Task: estimate the PBE+D3(BJ) result for HfSSe (P2/m).
Answer: orientationally averaged effective hole mass (harmonic average) 0.336 m_e

Q: What does HSE give for SiGeO4 (F-43m)?
A: The calculated E_gap is 5.78 eV.

Task: estimate the MACE-MPA-0 (machine-learned potential) result for Ba2CoSe2O6Cl2 (Pnnm) (-0.5% uniaxial strain along [010]).
Answer: ΔE vs. the undeformed cell 0.066 meV/atom and axial stress under uniaxial loading (tensile positive) -0.227 GPa

Q: What does r²SCAN give for B3 MgTe?
A: The volume per atom is 33.8 A^3/atom.
In the lab, MgTe (P63mc) shows a volume of 32.42 Å³/atom (diffraction).

Q: What does GGA-PBE give for Ga₆EuNa (P4/mmm)?
A: The cell length a is 4.339 Å, the cell parameter along the c axis is 8.605 Å, the volumetric mass density is 6.082 g cm⁻³ and the average nearest-neighbor distance is 3.024 Å.

Task: estimate the RPBE result for Zn₂MgO₃ (Cmc2₁) (33% unlike-species pairs, Cmc21 ordering) (remark: doubtful: it includes the strain energy of another functional's geometry).
Answer: ΔE relative to the Cmc21 ordered structure (56% unlike pairs) 2.874 meV/atom

Task: estimate the GGA-PBE result for heazlewoodite (Ni₃S₂) (ε_biax = +1.5% in the (0001) plane) (remark: without LO-TO splitting).
Answer: ω_max(Γ) 324 cm-1
In the lab, unstrained Ni3S2 (R32) shows a highest zone-centre phonon of 351 cm⁻¹ (Raman).

Task: estimate the GGA-PBEsol result for NaInTe2 (I4/mcm).
Answer: cell length a 8.204 Å, cell parameter along the c axis 7.107 Å, volumetric mass density 5.457 g cm⁻³ and average nearest-neighbor distance 2.980 Å
In experiments on it, a = 8.33, c = 7.27 Å (diffraction).

Q: What does rVV10 give for potassium graphite (KC₈) (remark: doubtful: it includes the strain energy of another functional's geometry)?
A: The E_f is -0.15 eV per atom.
Measurements on it find a formation enthalpy of -32.1 kJ/mol, or -0.037 eV/atom.

Q: What does MACE-MPA-0 (machine-learned potential) give for Heusler AlRu₂Ti?
A: The volume per atom is 14.3 A^3/atom.

Q: What does vdW-DF-cx give for InScO3 (P3m1) (+1.2% biaxial strain in the (11-20) plane)?
A: The calculated direct band gap is 2.072 eV.

Q: What does GGA-PBEsol give for FeAu2Ni (P4/mmm) (on the lattice of FePt2Ni)?
A: The electronic density of states near the Fermi level (within about 0.2 eV) is 1.375 states/eV per atom, the ⟨vF⟩ is 1.952 10⁵ m/s, the spin polarization near EF is -78.14 % and the maximum local spin moment is 2.882 μB.

Task: estimate the GFN1-xTB (tight binding) result for wurtzite AlAs (P6₃mc) (ε_biax = +2% in the (0001) plane).
Answer: volume per atom 22.3 A^3/atom
In experiments on unstrained AlAs (F-43m), the volume is 22.67 Å³/atom (diffraction).

Task: estimate the HSE result for ilmenite TiMgO₃.
Answer: calculated E_gap 5.24 eV
Experimentally, TiMgO3 (R-3) has a band gap of 3.7 eV (geikielite).

Q: What does PW91 give for MoVTaSi₆ (P2) (P = 6 GPa)?
A: The electronic density of states near the Fermi level (within about 0.2 eV) is 0.400 states/eV per atom.

Q: What does GGA-PBEsol give for AlLaO₃ (P3m1)?
A: The orientationally averaged effective hole mass (harmonic average) is 4.707 m_e.

Task: estimate the GGA-PBEsol result for a two-dimensional structure of ordered Sn₀.₇₅Ge₀.₂₅Se (remark: doubtful).
Answer: valence band maximum below the vacuum level 4.52 eV

Task: estimate the MACE-MPA-0 (machine-learned potential) result for Zr₂HfLi (Pmm2).
Answer: volume per atom 21.5 A^3/atom

Q: What does PBEsol+U give for TiO₂ (Pnma) ([100], [010] shear strain component = +1.5%)?
A: The direction-averaged optical dielectric constant is 4.075 and the direction-averaged n(0) is 2.019.
Experiment gives unstrained TiO2 (anatase, I41/amd) a refractive index of 2.6 (at 589 nm, single value). Experiment gives unstrained TiO2 (rutile, P42/mnm) an electronic permittivity of 7.

Task: estimate the MACE-MPA-0 (machine-learned potential) result for AlCo₂AuO₄ (C2/m) (remark: doubtful: it relaxed to a cell whose proportions differ from the given one's by over 8%).
Answer: K0 90 GPa

Q: What does r²SCAN give for PdCoOTe (R3m) (remark: doubtful: it includes the strain energy of another functional's geometry)?
A: The E_f is -0.32 eV per atom.

Q: What does PET-OMat-S (machine-learned potential) give for WTiC (P3m1)?
A: The E_f is -0.50 eV per atom.

Q: What does EAM (force field) give for FeNi₃ (R3̄m) (-2.4% uniaxial strain parallel to [0001])?
A: The volume per atom is 10.9 A^3/atom.
Experimentally, unstrained FeNi3 (Pm-3m) has a volume of 11.14 Å³/atom (diffraction).

Task: estimate the GGA-PBEsol result for CdPbSeTe (R3m) (P = 2 GPa).
Answer: volume per atom 26.5 A^3/atom

Q: What does GGA-PBE give for Pt3NiAl4 (R3)?
A: The volume per atom is 14.3 A^3/atom.

Task: estimate the WC result for rock-salt SrSe (Fm-3m) (+1% biaxial strain in the (001) plane).
Answer: calculated direct band gap 2.653 eV
In experiments on unstrained SrSe (NaCl structure, Fm-3m), the smallest direct gap is 4.47 eV (2 K, at X).

Q: What does GGA-PBE give for CsB₂C₆ (Amm2) (+1.6% uniaxial strain parallel to [010]) (remark: doubtful: the k-mesh, or the interpolation on it, may be too coarse)?
A: The electronic density of states near the Fermi level (within about 0.2 eV) is 0.234 states/eV per atom.

Task: estimate the GGA-PBE result for zinc-blende BP (+3% uniaxial strain parallel to [111]).
Answer: ΔE vs. the undeformed cell 12.60 meV/atom and axial stress under uniaxial loading (tensile positive) 11.19 GPa

Task: estimate the LAK result for GaSb (Pa3̄).
Answer: calculated E_gap 0.00 eV
In experiments on GaSb (phase not stated), the band gap is 0.68 eV (300 K, thermal band gap).

Q: What does GGA-PBEsol give for TiSiC2 (P63mc)?
A: The volume per atom is 11.6 A^3/atom.

Q: What does GGA-PBEsol give for monoclinic Ga2S3 (Cc)?
A: The orientationally averaged effective hole mass (harmonic average) is 0.676 m_e.

Task: estimate the GFN1-xTB (tight binding) result for ordered Sn₀.₁₂₅Si₀.₈₇₅ (R3).
Answer: volume per atom 20.5 A^3/atom